CaZrF6 (space group Cmme, #67) was studied in r2SCAN, where its formation energy from the elements equals -4.13 eV atom⁻¹.

CaI2 (space group P-3m1, #164) was studied in r²SCAN+rVV10, where its formation energy from the elements equals -1.85 eV atom⁻¹. Measurements on CaI2 (P-3m1) find a formation enthalpy of -127.8 kcal/mol (CdI2 type, 298 K).

Within r2SCAN, Na4SnO3 (space group Cc, #9) is found to have a formation energy from the elements of -1.54 eV atom⁻¹.

1T-SnSeS was studied in r²SCAN+rVV10, where its formation energy from the elements equals -0.47 eV atom⁻¹.

Within r2SCAN, LiZnPS4 (space group I-4) is found to have a formation energy from the elements of -0.79 eV atom⁻¹.

BiTa2O6F (space group Imma, #74) was studied in r2SCAN, where its formation energy from the elements equals -2.69 eV atom⁻¹.

Within r2SCAN, Nd3AgSiS7 (space group P63, #173) is found to have a formation energy from the elements of -1.76 eV atom⁻¹.

Within r2SCAN, Li6AsS5I (space group Cc) is found to have a formation energy from the elements of -1.15 eV atom⁻¹.

Within r2SCAN, ZnGa2Se3S (space group P1, #1) is found to have a formation energy from the elements of -0.80 eV atom⁻¹.

Within r²SCAN+rVV10, α-TiNI is found to have a formation energy from the elements of -1.39 eV atom⁻¹.

Within r2SCAN, RuP3O9 (space group C2/c) is found to have a formation energy from the elements of -1.99 eV atom⁻¹.

BaGaAlTe4 (space group P4/nbm, #125) was studied in r²SCAN+rVV10, where its formation energy from the elements equals -1.00 eV atom⁻¹.

As2Se2S (space group R-3m, #166) was studied in r²SCAN+rVV10, where its formation energy from the elements equals -0.11 eV atom⁻¹.

Ag2HgSnSe2S2 (space group Fmm2, #42) was studied in r²SCAN+rVV10, where its formation energy from the elements equals -0.27 eV atom⁻¹.

Within r2SCAN, Li8N2Te (space group I41md, #109) is found to have a formation energy from the elements of -0.68 eV atom⁻¹.

Within r2SCAN, Ag8SF6 (space group R-3) is found to have a formation energy from the elements of -0.97 eV atom⁻¹.

K2GeAs2 (space group Ibam) was studied in r²SCAN+rVV10, where its formation energy from the elements equals -0.51 eV atom⁻¹.

Within r2SCAN, Ca(SCN)2 (space group C2/c, #15) is found to have a formation energy from the elements of -0.52 eV atom⁻¹.

Within r2SCAN, AgPSe (space group Pnma, #62) is found to have a formation energy from the elements of -0.08 eV atom⁻¹.

MnSn2F6 (space group C2/c, #15) was studied in r²SCAN+U+rVV10, where its formation energy from the elements equals -2.54 eV atom⁻¹.

Within r2SCAN, MgAlBO4 (space group Pnma) is found to have a formation energy from the elements of -3.03 eV atom⁻¹.

Within r²SCAN+rVV10, AuCrTe4 (space group P2/m, #10) is found to have a formation energy from the elements of -0.25 eV atom⁻¹.

Within r²SCAN+U, brannerite-type UTi2O6 is found to have a formation energy from the elements of -3.44 eV atom⁻¹. In experiments on it, the formation enthalpy is -2978 kJ/mol (for the composition U₀.₉₇Ti₂.₀₃O₆, at 298 K, by oxide melt solution calorimetry).

Within r²SCAN+U, garnet-type Na3Li3Fe2F12 is found to have a formation energy from the elements of -2.95 eV atom⁻¹.